When Hg3 O8 P2 Zn2 (space group P2_1/c) is calculated with r2SCAN+rVV10 with independent particles and HSE06's gap, where absorption reaches 1 per μm (remark: by direct transitions alone, 0.30 eV above the indirect gap), the photon energy at α = 1 × 10⁴ cm⁻¹ is 3.51 eV.
We ran r2SCAN+D4 on I1 La1 O1 (space group P4/nmm) and found that its formation enthalpy is -3.1 eV/atom.
When åkermanite-type Sr2FeSi2O7 is calculated with r2SCAN, the formation enthalpy is -2.9 eV/atom.
We ran r2SCAN on Lu4 Os1 Ru1 (space group Cmmm) and found that its net magnetic moment μ is 0.0 Bohr magnetons per atom.
When BaCdTe2 (space group Pnma) is calculated with r2SCAN, the m*e along the lightest axis is 0.24 m_0, the effective electron mass mn* in the direction of largest mass is 0.40 m_0, the m*_DOS,e is 0.27 m_0, the energy of the next band above the CBM at the same k-point, relative to the CBM is 0.19 eV, the smallest vertical gap to the next band up among states near the conduction band edge is 0.11 eV and the magnitude of the exchange splitting of the conduction band edge is 0.00 eV.
When RbNa3Mg4F12 (space group Cmcm) is calculated with PBEsol, the mean atomic volume is 12 Å^3/atom.
We ran r2SCAN on Al1 Nb1 O4 (space group F-43m) and found that its ρ_calc is 2.16 g/cc and its cohesion energy is 6.54 eV/atom.
When Cu1 Te2 Y1 (space group P3m1) is calculated with r2SCAN, of the electrons alone, at long wavelengths, the double refraction is 0.027 and the refr. index is 3.283.
When Cs2 H2 Pd3 Pt1 (space group R-3m) is calculated with r2SCAN, the highest zone-centre vibrational wavenumber excluding the longitudinal-optical (LO) shift is 1244 cm-1, the wavenumber of the most intense infrared absorption band is 892 cm-1, the IR intensity ratio I_max/ΣI is 74 %, the integrated intensity of the strongest infrared band is 1123 km/mol per formula unit and the volume-normalised total infrared band strength is 10.14 km/mol per Å³.
We ran r2SCAN+rVV10 on NaGeBr3 (space group R3c) and found that its hydrostatic piezoelectric strain constant is 50.5 pC/N, its minimum principal converse piezoelectric coefficient d with the field along the polar axis is 6.5 pC/N, its highest piezoelectric charge constant in shear is 48.3 pC/N and its maximum thickness-shear electromechanical coupling coefficient k² is 18.7 %.
When Ba1 I2 (space group R3m) is calculated with HSE06, the theoretical band gap Eg is 3.9 eV.
When B2 YbCd is calculated with BEEF-vdW, the net magnetic moment μ is 0.0 Bohr magnetons per atom.
When Al2 B2 O7 Sr1 (space group R32) is calculated with r2SCAN, of the electrons alone, at long wavelengths, the refr. index is 1.539 and the double refraction is 0.068.
We ran DD-r2SCANH with spin-orbit coupling on Ca1 Nb2 O8 Th1 (space group C2) and found that its excess of the smallest direct bandgap over the fundamental bandgap at the DD-r2SCANH level is 0.24 eV.
When TiRe (space group Pm-3m) is calculated with r2SCAN, the mean atomic volume is 15 Å^3/atom. In the lab, TiRe (Pm-3m) shows a volume of 14.95 Å³/atom (diffraction).
We ran r2SCAN+rVV10 on Bi1 I1 Se1 (space group Pnma) and found that its lowest optic-mode frequency ω_opt,min is 18 cm-1 and its highest Γ-point phonon frequency including LO–TO splitting is 181 cm-1.
We ran r2SCAN on TaMoB2 (space group Amm2) and found that its theoretical band gap Eg is 0.0 eV.
We ran r2SCAN on Au11 K3 Pt4 (space group P6/mmm) and found that its formation enthalpy is -0.1 eV/atom.
We ran r2SCAN+rVV10 on AgZn2GaTe4 (space group I-4) and found that its electron effective mass m* is 0.11 m_0.
We ran r2SCAN, for its lowest face on Ni1 P1 Sr1 (space group P6_3/mmc) and found that its surface energy is 0.94 J/m2 and its work function Φ is 3.27 eV.
We ran r2SCAN+rVV10 on Ag1 Rb1 Te1 (space group I4_1md) and found that its formation enthalpy is -0.7 eV/atom.
When In1 O16 Sb4 Y3 (space group P2/c) is calculated with a calculation of effective masses (r2SCAN on HSE06's structure, without spin-orbit coupling), the hole effective mass in the lightest direction is 5.19 m_0, the splitting between the top two valence bands at the VBM is 0.06 eV, the smallest vertical gap to the next band up among states near the conduction band edge is 0.91 eV, the minimum energy spacing between the highest and second-highest valence bands near the band edge is 0.00 eV, the magnitude of the exchange splitting of the conduction band edge is 0.00 eV and the absolute VBM offset between spin channels is 0.00 eV.
When Bi1 I1 S1 (space group Pnma) is calculated with r2SCAN+rVV10, the ρ_calc is 6.00 g/cc, the E_hull (compound itself excluded from the hull) is 30 meV atom⁻¹ and the cohesion energy is 2.83 eV/atom. Experimentally, Bi1 I1 S1 (Pnma) has a density of 6.75 g/cm³ (paraelectric phase I, X-ray density).
When Cl2 O1 Th1 (space group P2_1/m) is calculated with r2SCAN, the optical dielectric constant is 3.99.